Calculated properties

PET-MAD-S 1.6 (machine-learned potential) gives Hg4Mg2S3Te3 (space group P3m1) a bulk modulus B of 46 GPa.
MACE-MPA-0 (machine-learned potential) gives the gold manganese iron oxide AuMn2FeO4 (space group Pmmm) a bulk modulus B of 141 GPa.
PET-OMat-S (machine-learned potential) predicts that monoclinic NaNiO2 has a bulk modulus B of 98 GPa. Experimentally, NaNiO2 (C2/m) has a bulk modulus of 119.6 GPa (monoclinic Jahn-Teller distorted layered, 290 K, high-pressure neutron powder diffraction).
PBEsol predicts that Ga2InN3 (space group P-3m1) has a bulk modulus B of 209 GPa.